Simulation summary

Formula & Symmetry & Case & Functional & Remark & Result & observed \\
\hline
Ag2Hf2ScY & P-1 & - & DFT (r2SCAN) & - & ρ 8.898 g/cm3; ⟨d_NN⟩ 2.980 Å; lattice constant a 6.021 Å; unit-cell edge length b 6.021 Å; c lattice constant 8.096 Å; average distance from Sc to its 12 nearest neighbors 3.160 Å & - \\
AuRhTi4 & P4/mmm & - & DFT-PBEsol & without LO-TO splitting & highest phonon wavenumber at q = 0 (without LO–TO splitting) 327 cm⁻¹ & - \\
thallium arsenic selenide & R3m & - & HSE03 & - & volume 30.9 Å³ per atom & volume = 28.50 Å³/atom (diffraction) \\
CrWV2Ta2 & P4mm & - & PET-OMat-S (machine-learned potential) & - & volume 15.2 Å³ per atom & - \\
KLa2RuO6 & C2/m & - & DFT-PBEsol & not the ground state & magnetization M 0.30 μ_B/atom & - \\
Mg2H2O3 & P-3m1 & uniaxial strain ∥ [11-20]: -3% & DD-r²SCANH & - & calculated band-gap energy 8.13 eV & - \\
SrBa2SO6 & Fm-3m & pressurized to 1.5 GPa & DFT (r2SCAN) & - & static dielectric constant κ 14.8 & - \\
niobium-germanium & Pm-3m & - & DFT (LDA) & - & DOS within ~0.2 eV of E_F 1.079 states/eV per atom; mean Fermi speed 3.492 10⁵ m/s & - \\
Pd2Ti & I4/mmm & uniaxial strain ∥ [100]: +2% & DFT (r2SCAN) & - & c lattice constant 8.722 Å; ρ 9.521 g/cm3; ⟨d_NN⟩ 2.663 Å; smallest first-neighbour distance of palladium 2.663 Å; maximum first-shell Pd–neighbour separation r_max 3.312 Å; mean transverse normal strain -1.198 % & unstrained Pd2Ti (MoSi2 type, I4/mmm): a = 3.24, c = 8.48 Å \\
GaCdAgSe3 & Cm & - & PET-MAD-S 1.6 (machine-learned potential) & - & volume 26.2 Å³ per atom & - \\
Cd3PBrI2 & Pm & - & mTASK & - & calculated smallest direct gap 2.884 eV & - \\
AlPOTe3 & P1 & - & DFT-PBEsol & doubtful & mean clamped-ion dielectric constant 10.31; static refractive index n(0) averaged over directions 3.211 & - \\
ordered NaLiS0.5Se0.5 & P4mm & - & DFT-PBEsol & - & Voigt–Reuss–Hill shear modulus 22.39 GPa; isotropic Young's modulus in the Voigt–Reuss–Hill (VRH) scheme 55.18 GPa; c11 72.23 GPa; c12 7.23 GPa; c13 22.29 GPa & - \\
Al4Sr2BaO9 & R-3m & - & DFT (r2SCAN) & - & heat of formation -3.11 eV per atom & - \\
Au2CdHfSe2Te2 & Fmm2 & - & DFT-PBEsol & - & lowest q = 0 optical phonon frequency ν_opt (minus sign if imaginary) -28.01 cm⁻¹ & - \\
Sc2GaN3 & Pmmm & on the lattice of Sc2InN3 & LAK & - & calculated band-gap energy 1.23 eV & - \\
BeNaP & P4/nmm & - & LAK & - & CBM effective mass 0.50 m_e & - \\
GeSi7 & Amm2 & - & PET-OMAD-S (machine-learned potential) & without LO-TO splitting & highest phonon wavenumber at q = 0 (without LO–TO splitting) 497 cm⁻¹ & - \\
titanium monofluoride & R-3m & biaxially strained by +2% in the (0001) plane & r²SCAN+D3(BJ) & - & strain energy E_s 8.108 meV atom⁻¹; avg. in-plane stress (+ = tension) 5.085 GPa & - \\
ScYAs2 & R-3m & - & PET-OMAD-S (machine-learned potential) & - & c44 68.68 GPa; Hill-averaged Poisson ratio 0.245; polycrystalline longitudinal elastic wave velocity v_l 5.311 km s⁻¹; polycrystalline shear wave velocity 3.087 km s⁻¹; Debye characteristic temperature from elastic data 365.4 K & - \\
Ti5HfC3 & P31m & - & DFT (r2SCAN) & - & volume 13.8 Å³ per atom & - \\
GaRhRuZr & F-43m & - & DFT-PBEsol & - & lowest q = 0 optical phonon frequency ν_opt (minus sign if imaginary) 182.0 cm⁻¹ & - \\
barium zincate & Cmcm & biaxially strained by -0.5% in the (001) plane & DFT (r2SCAN) & - & volume 15.4 Å³ per atom & unstrained BaZnO2 (P3121): volume = 17.00 Å³/atom (diffraction) \\
MgBe2SeS2 & Cc & - & DFT-PBEsol & - & heat of formation -1.07 eV per atom & - \\